Computed values

SrMg2Sb2 (P-3m1), on the lattice of SrMg2Bi2 / DFT-PBEsol / average nearest-neighbor distance: 3.015 Å / mean distance between the antimony site and the 4 closest atoms: 2.918 Å
Zn4SeO3 (P-43m) / DFT-PBEsol / transverse acoustic velocity vT in polycrystalline form: 2.419 km s⁻¹ / elastic Debye temperature θD: 336.4 K
scheelite strontium tungstate / DFT-PBEsol / effective mass of electrons: 2.92 m0
Ca2PI (R-3m) / DFT-PBEsol / lowest Γ-point phonon frequency excluding acoustic modes (imaginary reported as negative): 70.88 cm^-1 / κl,avg (300 K): 2.463 W m-1 K-1 / basal-plane (⊥ c) lattice thermal conductivity at T = 300 K: 2.844 W m-1 K-1 / c-axis lattice thermal conductivity at 300 K: 1.701 W m-1 K-1 / κl,avg (300 K, no isotope scattering): 2.473 W m-1 K-1
YSeH (P-6m2), +2.4% uniaxial strain along [11-20] / AM05 / strain energy per atom: 4.550 meV/atom / axial stress under uniaxial loading (tensile positive): 3.681 GPa
Pb2SSe (P3m1) / MACE-MPA-0 (machine-learned potential) / formation enthalpy: -0.51 eV/atom
GaCuS2 (P3m1) / BLYP / average volume per atom: 19.0 Å3/atom; vs experimental value: GaCuS2 (I-42d): volume = 18.75 Å³/atom (diffraction)
Na4IBr3 (Pm-3m) / DFT-PBEsol / K0: 20 GPa
WC-type NbN (P-6m2), at 4.5 GPa / DFT-PBEsol / volume strain εV: -1.293 %
TiNbC (R3m) / DFT-PBE / electronic density of states near the Fermi level (within about 0.2 eV): 0.757 states/eV per atom / Fermi-surface average of vF: 3.224 10⁵ m/s
zinc-blende ZnSe (F-43m), +2% biaxial strain in the (111) plane / DFT-PBEsol / VRH shear modulus G: 28.54 GPa / isotropic Young's modulus in the Voigt–Reuss–Hill (VRH) scheme: 73.50 GPa / strain energy per atom: 6.142 meV/atom / average in-plane normal stress (+ tensile, − compressive): 2.420 GPa / polycrystalline Poisson's ratio ν (Hill average): 0.288; vs experimental value: unstrained ZnSe (F-43m): shear modulus = 29.1 GPa, Young's modulus = 70.3 GPa (polycrystal, CVD material); unstrained ZnSe (zinc blende, F-43m): Poisson's ratio = 0.28
C15 Cu2Mg / PET-OMAD-S (machine-learned potential) / polycrystalline longitudinal sound velocity: 5.046 km s⁻¹ / transverse acoustic velocity vT in polycrystalline form: 2.707 km s⁻¹ / elastic Debye temperature θD: 374.4 K; vs experimental value: Debye temperature = 336 K (C15, from elastic constants)
TaWMoP3 (P-6) / PET-OMAD-S (machine-learned potential) / average volume per atom: 14.6 Å3/atom
antiperovskite La3InN (Pm-3m) / DFT (LDA) / average volume per atom: 25.3 Å3/atom; vs experimental value: volume = 26.96 Å³/atom (diffraction)
AlGaO3 (R3m), +1% biaxial strain in the (0001) plane / DFT (LDA) (remark: doubtful: it relaxed to a cell whose proportions differ from the given one's by over 8%) / effective mass of electrons: 0.31 m0
CuNa2O2 (I4/mmm) / DFT-PBEsol / total magnetic moment per atom: 0.20 μ_B/atom